Simulation summary

In the lab, Y2S3 (monoclinic, P21/m) shows a band gap of 2.58 eV. With LDA, we obtain for yttrium sesquisulfide (Y₂S₃) (R3̄) a calculated band gap of 2.16 eV. Calculations on K₃F₂Cl (Immm) with HSE06 yield a calculated band gap of 6.61 eV. Calculations on ordered SrS₀.₅Se₀.₅ (R3̄m) with revPBE0 yield a calculated band gap of 3.98 eV. With HSE06, we obtain for Cs2ZnSiTe4 (I-42m) a calculated band gap of 2.07 eV. In the lab, unstrained SiC (2H, P63mc) shows a band gap of 3.3 eV. With r²SCAN, we obtain for 2H-carborundum (+2.4% [11̄00] uniaxial strain) a calculated band gap of 2.64 eV. Calculations on RbLi₂BiBr₃Cl₃ (P1) (under biaxial strain of +1% in the (100) plane, other dimensions fixed) with LDA yield a calculated band gap of 3.38 eV. With DD-RSH-CAM, we obtain for RbAsF₄ (C2) a calculated band gap of 9.41 eV. Calculations on ZnCd3SSe2Te (Cm) with PBEsol yield a calculated band gap of 0.41 eV. Calculations on Ca2ZnTe2S (Immm) with HSE06 yield a calculated band gap of 1.38 eV. Calculations on ordered In₀.₅Ga₀.₅S (P2₁/m) ((010) in-plane biaxial strain of +2.4%) with r²SCAN+D3(BJ) yield a calculated band gap of 1.33 eV. Calculations on LiAuMoO4 (I-4) with LDA (remark: doubtful: it relaxed to a cell whose proportions differ from the given one's by over 8%) yield a calculated band gap of 1.66 eV. With HSEsol, we obtain for Cu₂YGaSe₄ (I4̄2m) (using the Cu₂InGaSe₄ cell parameters) a calculated band gap of 2.16 eV. Calculations on Mg₄GeSe₂S₃ (Cm) with HSE06 yield a calculated band gap of 1.50 eV. With rSCAN, we obtain for AuAgZn₂ (Fm3̄m) a calculated band gap of 0.00 eV. Calculations on ZrIrLiAl (F4̄3m) with HSE06 yield a calculated band gap of 0.00 eV. With PBEsol, we obtain for D03 Fe₃Ge (under biaxial strain of +3% in the (110) plane, other dimensions fixed) a calculated band gap of 0.00 eV. Calculations on CrC (Fm-3m) with AM05 yield a calculated band gap of 0.00 eV. Calculations on Mg₂Hg₂Se₃Te (R3m) with r²SCAN yield a calculated band gap of 0.39 eV. With GW (G₀W₀@r²SCAN), we obtain for CaMg3Se4 (Cm) (at 2 GPa) a calculated band gap of 3.47 eV. Calculations on In₃GaP₃As (Cm) (under biaxial strain of +2.4% in the (001) plane, other dimensions fixed) with DSH yield a calculated band gap of 0.87 eV. With r²SCAN, we obtain for ScIn₂N₃ (Imm2) a calculated band gap of 1.43 eV. With PBEsol+SOC, we obtain for ZrPtGe (F4̄3m) a calculated band gap of 0.94 eV. Calculations on MoNi₃ (Pmmm) (using the MoPt₃ cell parameters) with r²SCAN yield a calculated band gap of 0.00 eV. With HSE06+D3, we obtain for ethanedinitrile (C₂N₂) (Pbca) a calculated band gap of 6.26 eV. With WC, we obtain for MgAlGaO4 (Cmc21) a calculated band gap of 3.86 eV. In experiments on unstrained VGa (phase not stated), the band gap is 0 eV (a metal, no gap). Calculations on VGa (Cmcm) ((001) in-plane biaxial strain of +0.75%) with r²SCAN yield a calculated band gap of 0.00 eV. With B1WC, we obtain for SiWO5 (C2/c) a calculated band gap of 3.85 eV. With HSE06, we obtain for TaIrCu4 (F-43m) a calculated band gap of 0.00 eV. With DD-RSH-CAM, we obtain for GaAl₂PAs₂ (I4̄m2) ((001) in-plane biaxial strain of +3.6%) a calculated band gap of 1.67 eV. With r²SCANh, we obtain for ordered ScTe₀.₅Se₁.₅ (P1) ((010) in-plane biaxial strain of -3%) a calculated band gap of 0.87 eV. As measured, unstrained Li2O (Fm-3m) has a band gap of 8.0 eV. Calculations on lithia (Li₂O) (P4₂/mnm) (-0.75% [100] uniaxial strain) with HSE06 yield a calculated band gap of 5.20 eV. With HISS, we obtain for HfVAl2 (I4/mmm) a calculated band gap of 0.00 eV.